Ta2Te3 [#194]
functional: r2SCAN+rVV10
bulk modulus: 49 GPa

LiSb3O8 [#14]
functional: HSE06
calculated least direct gap: 3.15 eV
calculated band gap with spin-orbit coupling: 3.15 eV
density: 6.14 g/cm³
energy above competing phases: -59 meV/atom

Mn3Co2Te [Cmcm]
functional: r2SCAN
magnetic moment: 0.00 μB/atom

SnTeO4F2 [P2/c]
functional: HSE06
calculated least direct gap: 3.43 eV
calculated band gap with spin-orbit coupling: 3.26 eV

rock-salt ZrN [Fm-3m]
functional: PBEsol
formation energy: -1.93 eV/atom
observed: formation enthalpy -364.91 kJ/mol (298 K)

Cu3MgCdIn3Si4S16 [#81]
functional: the study of doping limits (r2SCAN, against HSE06's band edges)
p-type doping limit above the valence-band top: 0.87 eV
n-type doping limit below the conduction-band bottom: 1.21 eV
lower doping limit: 0.87 eV

Ag2HgSiO4 [Fmm2], (010) surface
functional: r2SCAN+rVV10
surface energy: 0.60 J/m2

Ba4ZrSe6 [R-3c]
functional: r2SCAN
magnetic moment: 0.00 μB/atom

Fe2(TeO3)3 [#62]
functional: HSE06
calculated band gap: 3.07 eV

NaAu2 [Fd-3m], (211) surface
functional: r2SCAN
surface energy: 0.79 J/m2

HfTi2O6 [C2/m]
functional: r2SCAN
bulk modulus: 189 GPa

Co10Sb3 [#194]
functional: r2SCAN
formation energy: 0.14 eV/atom

Sn4Se3S [#6], H_i
functional: r2SCAN+rVV10, against HSE06's band edges
defect's donor level, below the conduction-band bottom: 0.22 eV
defect's acceptor level, above the valence-band top: 0.77 eV
defect's deepest level, from the nearer band edge: 0.22 eV
formation energy of interstitial H⁺ at the valence-band top: 0.91 eV

Gd3AlO6 [#36]
functional: a calculation of Ce³⁺'s light (PBEsol ΔSCF and a learned potential's force constants)
width of each of Ce³⁺'s two emission bands at 300 K: 337 meV

InVO2F4 [#2]
functional: r2SCAN+rVV10
density: 4.52 g/cm³
energy above competing phases: 19 meV/atom
cohesive energy: 4.84 eV/atom

SrCa3Lu8O16 [#31]
functional: r2SCAN
magnetic moment: 0.00 μB/atom

V2Si2O8(OH)2·H2O [P21212], (110) surface
functional: r2SCAN+U+rVV10
surface energy: 0.56 J/m2

Zr2NiGe2PS (001) surface [#129]
functional: the study of adsorption in HSE06 (starting from r2SCAN's structures)
adsorption energy of H by HSE06: 0.87 eV
adsorption energy of CO by HSE06: -0.40 eV
adsorption energy of H less that of CO by HSE06: 1.27 eV

Mn(AsF6)2 [#148]
functional: r2SCAN+U+rVV10
bulk modulus: 22 GPa

Pt4CuBe2 [#139]
functional: r2SCAN
bulk modulus: 228 GPa

CaYGe2 [#63]
functional: r2SCAN
volume: 25.8 Å³/atom

Co4IrPd4 [#139]
functional: r2SCAN
largest atomic moment: 2.25 μB
magnetisation: 1.01 T
size of the spin polarisation at Fermi level: 63 %
lead of parallel spins over the best other order: 16 meV per magnetic atom

pyrochlore Lu2Ge2O7 [#227]
functional: HSE06
calculated band gap: 5.39 eV

Ca8In2O11 [#63]
functional: r2SCANh
magnetic moment: 0.00 μB/atom